DFT results

Formula, Space group, System, lab value, Method, Remark, Highest phonon wavenumber at q = 0 (without LO–TO splitting) [cm⁻¹]
CsAuCuTe₂, Cmme, -, -, r2SCAN, without LO-TO splitting, 193
Cs₂ScAlTe₄, C2, -, -, r2SCAN, without LO-TO splitting, 339
Lu2ZrO5, C2/c, -, -, HSE06, without LO-TO splitting, 713
Mg₄Mn₄Si₃Ge, I4mm, uniaxial strain ε = +1.5% along [110], -, PBEsol, not the ground state; without LO-TO splitting, 376
CsPb₂F₅, I4/mmm, uniaxial strain ε = -1.6% along [100], -, PBEsol, without LO-TO splitting, 306
Y₃PS₂, P-3m1, -, -, PBEsol, without LO-TO splitting, 318
Ta2ZrN3, Ima2, -, -, PET-OMat-S (machine-learned potential), without LO-TO splitting, 643
C54 RuAl₂, -, uniaxial strain ε = +1.5% along [010], -, HSE06, without LO-TO splitting, 481
Mg₂Cd₅STe₆, R3m, -, -, HSE06, without LO-TO splitting, 361
B₂Al₄N₅P, P3m1, -, -, r2SCAN, without LO-TO splitting, 1125
K₄NiSb₂S₈, P-1, at the lattice parameters of K₄NiP₂S₈, -, r2SCAN, without LO-TO splitting, 414
ordered AlP₀.₈As₀.₂, I-4m2, uniaxial strain ε = -1.2% along [100], -, r2SCAN, without LO-TO splitting, 485
MoPd₄, R-3m, -, -, MACE-MPA-0 (machine-learned potential), without LO-TO splitting, 199
PNSe, P3₂, -, -, LDA, without LO-TO splitting, 1169
Pb₄CdSTe₄, R3m, -, -, r2SCAN, without LO-TO splitting, 189
boron phosphide, P4₂/mnm, -, "BP (zinc blende, F-43m): highest zone-centre phonon = 794 cm⁻¹ (300 K, Raman scattering)", LDA, without LO-TO splitting, 875
Al₃BP₃As, Pmm2, -0.5% (001) biaxial strain, -, r2SCAN, without LO-TO splitting, 641
Cs₃FBr₂, P-3m1, -, -, PBEsol, without LO-TO splitting, 166
Co₄AlIn₂Ge, Pmmm, "+4.5% (001) biaxial strain, out-of-plane dimension fixed", -, PBEsol, without LO-TO splitting, 248
NbIr, P4/mmm, -, -, r2SCAN, without LO-TO splitting, 204
Ga₂AlN₃, I-4m2, at p = 10 GPa, -, r2SCAN, without LO-TO splitting, 795
ruthenium tetroxide, C2/c, -, -, MACE-MPA-0+D3(BJ) (machine-learned potential), without LO-TO splitting, 941
Fe2IrZn, P4/mmm, -, -, HSE06, without LO-TO splitting, 268
ZrCu₂Zn, Fm-3m, -, -, PBEsol, without LO-TO splitting, 224